First-principles data

- ZrNbGe₂Sb₂ (No. 99): DFT-r2SCAN (remark: metallic, and in good metals electrons carry most of the heat) Wiedemann–Franz estimate of κe at T = 300 K 24 W/mK, ratio of bulk to shear moduli (K/G) 1.38, longitudinal sound velocity vL 5.41 km/s, transverse elastic wave velocity vt 3.29 km/s, average sound speed v_avg 3.63 km/s, characteristic Debye temperature Θ 397 K, κ_min 0.90 W/mK
- Y₄Ru₃Zn (No. 123): DFT-r2SCAN (remark: metallic, and in good metals electrons carry most of the heat) Wiedemann–Franz estimate of κe at T = 300 K 57 W/mK, ratio of bulk to shear moduli (K/G) 2.18, longitudinal sound velocity vL 4.75 km/s, transverse elastic wave velocity vt 2.54 km/s, average sound speed v_avg 2.83 km/s, characteristic Debye temperature Θ 310 K, κ_min 0.74 W/mK
- alpha-tantalum hemicarbide: DFT-r2SCAN (remark: metallic, and in good metals electrons carry most of the heat) Wiedemann–Franz estimate of κe at T = 300 K 52 W/mK, ratio of bulk to shear moduli (K/G) 1.84, longitudinal sound velocity vL 5.61 km/s, transverse elastic wave velocity vt 3.15 km/s, average sound speed v_avg 3.50 km/s, characteristic Debye temperature Θ 435 K, κ_min 1.2 W/mK
- BaMg₂AuSi (No. 107): DFT-r2SCAN (remark: metallic, and in good metals electrons carry most of the heat) Wiedemann–Franz estimate of κe at T = 300 K 39 W/mK, ratio of bulk to shear moduli (K/G) 1.78, longitudinal sound velocity vL 4.13 km/s, transverse elastic wave velocity vt 2.34 km/s, average sound speed v_avg 2.60 km/s, characteristic Debye temperature Θ 267 K, κ_min 0.58 W/mK
- La₇Ni₁₆ (No. 121): DFT-r2SCAN (remark: metallic, and in good metals electrons carry most of the heat) Wiedemann–Franz estimate of κe at T = 300 K 4.4 W/mK, ratio of bulk to shear moduli (K/G) 3.83, longitudinal sound velocity vL 4.13 km/s, transverse elastic wave velocity vt 1.82 km/s, average sound speed v_avg 2.05 km/s, characteristic Debye temperature Θ 240 K, κ_min 0.67 W/mK
- HfTiN₂ (No. 141): DFT-r2SCAN (remark: metallic, and in good metals electrons carry most of the heat) Wiedemann–Franz estimate of κe at T = 300 K 28 W/mK, ratio of bulk to shear moduli (K/G) 1.57, longitudinal sound velocity vL 7.21 km/s, transverse elastic wave velocity vt 4.23 km/s, average sound speed v_avg 4.69 km/s, characteristic Debye temperature Θ 635 K, κ_min 1.8 W/mK
- SrHfPd₂ (No. 123): DFT-r2SCAN (remark: metallic, and in good metals electrons carry most of the heat) Wiedemann–Franz estimate of κe at T = 300 K 46 W/mK, ratio of bulk to shear moduli (K/G) 2.50, longitudinal sound velocity vL 3.71 km/s, transverse elastic wave velocity vt 1.89 km/s, average sound speed v_avg 2.12 km/s, characteristic Debye temperature Θ 227 K, κ_min 0.54 W/mK
- HfPdZn₄ (No. 191): DFT-r2SCAN (remark: metallic, and in good metals electrons carry most of the heat) Wiedemann–Franz estimate of κe at T = 300 K 41 W/mK, ratio of bulk to shear moduli (K/G) 2.24, longitudinal sound velocity vL 4.56 km/s, transverse elastic wave velocity vt 2.41 km/s, average sound speed v_avg 2.70 km/s, characteristic Debye temperature Θ 324 K, κ_min 0.85 W/mK
- BaIr2P2 (I4/mmm): DFT-r2SCAN (remark: metallic, and in good metals electrons carry most of the heat) Wiedemann–Franz estimate of κe at T = 300 K 20 W/mK, ratio of bulk to shear moduli (K/G) 1.95, longitudinal sound velocity vL 4.37 km/s, transverse elastic wave velocity vt 2.41 km/s, average sound speed v_avg 2.69 km/s, characteristic Debye temperature Θ 295 K, κ_min 0.69 W/mK; vs expt.: Debye temperature 292 K (ThCr2Si2-type tetragonal, ceramic, calorimetric, low-temperature specific heat)
- Sc₅CS₄ (No. 87): DFT-r2SCAN (remark: metallic, and in good metals electrons carry most of the heat) Wiedemann–Franz estimate of κe at T = 300 K 30 W/mK, ratio of bulk to shear moduli (K/G) 1.45, longitudinal sound velocity vL 7.51 km/s, transverse elastic wave velocity vt 4.50 km/s, average sound speed v_avg 4.98 km/s, characteristic Debye temperature Θ 579 K, κ_min 1.4 W/mK
- Ti₃CAs (No. 63): DFT-r2SCAN (remark: metallic, and in good metals electrons carry most of the heat) Wiedemann–Franz estimate of κe at T = 300 K 22 W/mK, ratio of bulk to shear moduli (K/G) 1.54, longitudinal sound velocity vL 7.60 km/s, transverse elastic wave velocity vt 4.48 km/s, average sound speed v_avg 4.97 km/s, characteristic Debye temperature Θ 618 K, κ_min 1.6 W/mK
- BiSc₃Te₂ (No. 139): r2SCAN+rVV10 (remark: metallic, and in good metals electrons carry most of the heat) electronic thermal conductivity at 300 K from the Wiedemann–Franz law (r2SCAN) 16 W/mK, ratio of bulk to shear moduli (K/G) 1.84, longitudinal sound velocity vL 4.26 km/s, transverse elastic wave velocity vt 2.39 km/s, average sound speed v_avg 2.66 km/s, characteristic Debye temperature Θ 268 K, κ_min 0.58 W/mK
- Zr₃ZnAl₂ (No. 123): DFT-r2SCAN (remark: metallic, and in good metals electrons carry most of the heat) carrier thermal conductivity LσT at 300 K calculated with PBEsol 22 W/mK, ratio of bulk to shear moduli (K/G) 2.55, longitudinal sound velocity vL 5.35 km/s, transverse elastic wave velocity vt 2.71 km/s, average sound speed v_avg 3.04 km/s, characteristic Debye temperature Θ 340 K, κ_min 0.84 W/mK
- Y₂ZrInN (No. 123): DFT-r2SCAN (remark: metallic, and in good metals electrons carry most of the heat) carrier thermal conductivity LσT at 300 K calculated with PBEsol 18 W/mK, ratio of bulk to shear moduli (K/G) 1.55, longitudinal sound velocity vL 5.51 km/s, transverse elastic wave velocity vt 3.25 km/s, average sound speed v_avg 3.60 km/s, characteristic Debye temperature Θ 389 K, κ_min 0.88 W/mK
- IrPd₃Zn₄ (No. 123): DFT-r2SCAN (remark: metallic, and in good metals electrons carry most of the heat) Wiedemann–Franz estimate of κe at T = 300 K 110 W/mK, ratio of bulk to shear moduli (K/G) 3.51, longitudinal sound velocity vL 4.56 km/s, transverse elastic wave velocity vt 2.07 km/s, average sound speed v_avg 2.34 km/s, characteristic Debye temperature Θ 290 K, κ_min 0.84 W/mK
- L10 MgIn: DFT-r2SCAN (remark: metallic, and in good metals electrons carry most of the heat) Wiedemann–Franz estimate of κe at T = 300 K 140 W/mK, ratio of bulk to shear moduli (K/G) 2.46, longitudinal sound velocity vL 3.78 km/s, transverse elastic wave velocity vt 1.94 km/s, average sound speed v_avg 2.18 km/s, characteristic Debye temperature Θ 229 K, κ_min 0.53 W/mK